Computed values

At the HSEsol level, CaPb2S3 [I4/mmm] shows a computed minimum direct energy gap of 1.528 eV and a hole conductivity effective mass (directional harmonic mean) of 0.200 m0.

According to CHGNet 0.3.0 (machine-learned potential), VPt7 [Fm-3m] (at 4 GPa) has an atomic volume of 15.1 Å3/atom.

At the SevenNet-0 (machine-learned potential) level, Hf4CN [I41md, No. 109] (remark: without LO-TO splitting) shows a highest optical phonon frequency at Γ of 549 cm^-1.

At the r²SCAN level, BiTl2IrO8 [Cmmm, No. 65] shows an atomic volume of 13.7 Å3/atom.

At the HSE06 level, AlGaNSb [Cm, No. 8] (Cm site ordering, fraction of unlike pairs = 50%) (remark: doubtful: a label or description may not fit the structure that was computed) shows a computed E_gap of 0.00 eV.

According to r²SCAN, Cu4CaAs2 [P42/mnm, No. 136] (lattice fixed to that of CaCu4P2) has an average nearest-neighbor distance of 2.465 Å and a mean As-site bond distance (CN = 6) of 2.404 Å.

According to MACE-MPA-0 (machine-learned potential), Ta4CO2N [P4/mmm, No. 123] (remark: doubtful: it relaxed to a cell whose proportions differ from the given one's by over 8%) has a bulk modulus K of 347 GPa.

At the HSE06 level, SnAg2MgS4 [I-42m, No. 121] shows a computed E_gap of 1.67 eV.

At the r²SCAN level, Ga4Mn [Im-3m, No. 229] (remark: not the ground state) shows a magnetization M of 0.17 μ_B/atom.

At the PET-MAD-S 1.6 (machine-learned potential) level, Pb3Sn3C4Ge2 [Pmm2, No. 25] (-1% [100] uniaxial strain) shows an atomic volume of 21.2 Å3/atom.

At the GAM level, Al4Ga2AsP5 [P3m1, No. 156] shows a transverse sound velocity vt of the polycrystalline aggregate of 4.094 km/s and a Debye temperature from elastic wave velocities of 488.2 K.

At the MACE-MPA-0 (machine-learned potential) level, MoB [I41/amd] (-1.5% uniaxial strain along [001]) shows an atomic volume of 10.3 Å3/atom. Measurements on unstrained MoB (I41/amd) find a volume of 10.23 Å³/atom (diffraction).